{"compound": "ZrZn₃", "space_group": "P6₃/mmc, No. 194", "method": "PBEsol", "heat of formation [eV/atom]": -0.3}
{"compound": "Y2CSe", "space_group": "R-3m", "method": "HSE06", "heat of formation [eV/atom]": -1.3}
{"compound": "Sc2TeS", "space_group": "R3m", "method": "r2SCAN", "heat of formation [eV/atom]": -1.7}
{"compound": "Zn₉Ga₄Te₁₁", "space_group": "Pm, No. 6", "method": "r2SCAN", "heat of formation [eV/atom]": -0.5}
{"compound": "beta-VO(PO4)", "space_group": "Pnma", "observed": "VO(PO4) (phase not stated): formation enthalpy -1658.5 kJ/mol (298 K)", "method": "r2SCAN+U", "heat of formation [eV/atom]": -2.4}
{"compound": "MnPd8", "space_group": "I4/mmm", "method": "r2SCAN", "heat of formation [eV/atom]": -0.2}
{"compound": "Ge₂Te₃", "space_group": "P3̄1m, No. 162", "method": "r2SCAN+rVV10", "heat of formation [eV/atom]": 0.0}
{"compound": "fergusonite YNbO₄", "space_group": "C2/c, No. 15", "method": "r2SCAN", "heat of formation [eV/atom]": -3.5}
{"compound": "Sc₂Mg₃Ga₂B₈", "space_group": "P6̄m2, No. 187", "method": "r2SCAN", "heat of formation [eV/atom]": -0.3}
{"compound": "Ga₃Al₅O₁₂", "space_group": "P1, No. 1", "method": "HSE06", "heat of formation [eV/atom]": -2.7}
{"compound": "HgZnTi₂O₆", "space_group": "R3, No. 146", "method": "r2SCAN", "heat of formation [eV/atom]": -2.3}
{"compound": "Au₂Zn₃", "space_group": "Cmcm, No. 63", "method": "r2SCAN+rVV10", "heat of formation [eV/atom]": -0.2}
{"compound": "La₃BiTe₂", "space_group": "P3̄m1, No. 164", "method": "r2SCAN+rVV10", "heat of formation [eV/atom]": -1.7}
{"compound": "D023 HfAl₃", "observed": "formation enthalpy -148 kJ/mol (give or take 0.021, at 300 K, by direct drop calorimetry)", "method": "r2SCAN", "heat of formation [eV/atom]": -0.4}
{"compound": "CaAlTiN₃", "space_group": "P2₁, No. 4", "method": "HSE06", "heat of formation [eV/atom]": -1.5}
{"compound": "Pr₃HfSb₅", "space_group": "P6₃/mcm, No. 193", "system": "without spin polarization", "method": "r2SCAN", "heat of formation [eV/atom]": -1.1}